| Crystal | Space group | System | Method | Result | experiment |
|---|---|---|---|---|---|
| MgZnO2 | P4/mmm | - | HSE06 | computed bandgap 3.43 eV | Mg0.5Zn0.5O (alloy): band gap 4.5 eV (film) |
| ZrTiN$_2$ | R$\bar{3}$m | (11$\bar{2}$0) surface, 7.8 Å film | PBE | surface energy σ 2.56 J/m^2 | - |
| Fe2AlB2 | Cmmm | - | SCAN | net magnetic moment μ 0.58 Bohr magnetons per atom | net moment 0.48 μB/atom (at 2 K, by magnetometry, on a single crystal) |
| MgBi$_2$TiO$_6$ | R$\bar{3}$ | (11$\bar{2}$0) surface, 11.3 Å film | LAK | EA 3.50 eV | - |